## ordered Al0.5Ga0.5P0.5As0.5 in Pmc21, at 2 GPa
CHGNet 0.3.0 (machine-learned potential) results
volume: 21.4 Å³/atom

## AlB7P8 in Imm2
PBE+D3(BJ) results
volume: 16.3 Å³/atom

## MgO in F-43m
rSCAN results
volume: 11.9 Å³/atom
measured: MgO (Fm-3m): volume = 9.34 Å³/atom (diffraction)

## TiSi3O8 in Cmmm, -0.8% biaxial strain in the (100) plane
DFT-PBEsol results
volume: 8.4 Å³/atom

## Ga2NP in P-4m2, -2.4% strain applied along the [100] axis
DFT-PBE results
volume: 15.8 Å³/atom

## Co3IrGeSi3 in R3, at 5 GPa
SevenNet-l3i5 (machine-learned potential) results
volume: 11.7 Å³/atom

## CuAgAs2S2 in Pmn21, -1% strain applied along the [100] axis
PBE+D3 results
volume: 21.1 Å³/atom

## Ni2PdPt in C2/m
SevenNet-l3i5 (machine-learned potential) results
volume: 13.5 Å³/atom